Calculated properties

Formula & Symmetry & System & experiment & Method & Remark & Result \\
\hline
Ag$_{2}$GeS$_{3}$ & #9 & - & Ag2GeS3 (Cmc21): formation enthalpy = -198 kJ/mol, or -0.342 eV/atom (298 K, EMF) & BEEF-vdW & doubtful: it includes the strain energy of another functional's geometry & formation energy -0.26 eV per atom \\
ordered InAs$_{0.25}$Sb$_{0.75}$ & #2 & - & - & DFT (PBEsol) & - & density of states within about 0.4 eV of the Fermi level 0.554 states/eV per atom \\
CaAg5In & I-4m2 & - & - & DFT (r2SCAN) & - & density of states within about 0.4 eV of the Fermi level 0.364 states/eV per atom \\
CsCl-type CuGd & - & - & volume = 21.47 Å³/atom (diffraction) & PET-OMat-S (machine-learned potential) & - & volume 21.5 Å³ per atom \\
TiHf$_{5}$CN$_{5}$ & #6 & - & - & HISS & - & density of states within about 0.4 eV of the Fermi level 0.250 states/eV per atom \\
Al$_{4}$Mg$_{2}$Sr$_{3}$ & #12 & - & - & DFT (r2SCAN) & doubtful: it includes the strain energy of another functional's geometry & formation energy -0.16 eV per atom \\
InGeI$_{3}$ & #63 & point defect Pb$_\text{In}$, on 1 of 6 sublattice sites & - & DFT (r2SCAN) & - & lattice constant a 4.409 Å; lattice constant b 14.59 Å; lattice constant c 11.47 Å; mean distance from the doped site to its 8 nearest neighbours 3.514 Å; change in volume per atom -0.451 % \\
Zr$_{2}$HfCu$_{6}$As$_{6}$ & #162 & - & - & hybrid DFT (HSE06) & - & calculated band gap 0.00 eV \\
NbAlO$_{4}$ & #109 & - & - & SevenNet-0 (machine-learned potential) & - & formation energy -2.73 eV per atom \\
PtCa$_{2}$O$_{4}$ & #65 & - & - & hybrid DFT (HSE06) & - & calculated widest gap near the Fermi level 3.096 eV; calculated gap between filled and empty levels 3.096 eV \\
In$_{5}$NP$_{4}$ & #82 & point defect As$_\text{P}$, on 1 of 16 sublattice sites & - & DFT (r2SCAN) & - & lattice constant a 9.042 Å; lattice constant c 5.731 Å; mean distance from the doped site to its 4 nearest neighbours 2.615 Å; change in volume per atom 0.495 % \\
SrSnTeO6 & P312 & - & - & DFT (PBEsol) & - & lowest optical phonon at the zone centre (negative if imaginary) 124.3 cm⁻¹ \\
Y3Rh2Ag & P4/mmm & - & - & hybrid DFT (HSE06) & - & calculated band gap 0.00 eV \\
NiLaSi$_{2}$ & #166 & (11$\bar{2}$0)-oriented surface, 3.9 Å thick film & - & AM05 & - & calculated band gap 0.00 eV \\
Nb$_{2}$Y$_{2}$C$_{3}$ & #12 & (110)-oriented surface, 9.7 Å thick film & - & optB86b-vdW & doubtful: it includes the strain energy of another functional's geometry & surface energy 2.26 J/m² \\
Pd$_{3}$Ca$_{4}$Sb$_{8}$ & #115 & - & - & DFT (r2SCAN) & - & density of states within about 0.4 eV of the Fermi level 0.585 states/eV per atom \\
GaAu & - & slab cut parallel to the (10$\bar{1}$0) plane, thickness ≈ 10 Å, In substituted for the outermost Ga & - & HSEsol+SOC & - & calculated band gap 0.00 eV \\
Nb$_{3}$B$_{4}$ & #12 & vanadium-for-niobium substitution (7-fold site), on 1 of 15 sublattice sites & - & hybrid DFT (HSE06) & - & substitution energy 0.23 eV \\
Nb$_{3}$C$_{2}$ & #167 & neutral point defect Nb$_\text{i}$, C-rich case, periodic cell with 40 atoms & - & DFT (PBEsol) & - & formation energy 7.00 eV \\
CaI$_{2}$ & #166 & neutral point defect Vac$_\text{I}$, 36-atom supercell & - & r²SCAN+D3(BJ) & - & mean outward shift of the defect site's first shell of neighbours -0.093 Å; largest shift of a host atom 0.124 Å \\
Sn & P63/mmc & (0001) surface, 3.8 Å film, hydrogen-capped & bulk Sn (α, Fd-3m): band gap = 0.0 eV (0 K) & PBEsol+D3 & - & calculated smallest direct gap 0.683 eV \\
Sn$_{2}$SrSe$_{3}$ & #164 & (10$\bar{1}$0)-oriented surface, 14.8 Å thick film & - & WC & - & electron affinity 4.12 eV \\
GaPt$_{6}$Ba$_{2}$Ge & #166 & neutral point defect Ga$_\text{Pt}$, vs. pure elements, 30 atoms/cell & - & TM & doubtful: it includes the strain energy of another functional's geometry & formation energy 0.20 eV \\
Fe$_{2}$YBSi & #107 & (100)-oriented surface, 3.7 Å thick film & - & DFT (PBEsol) & - & work function 3.70 eV \\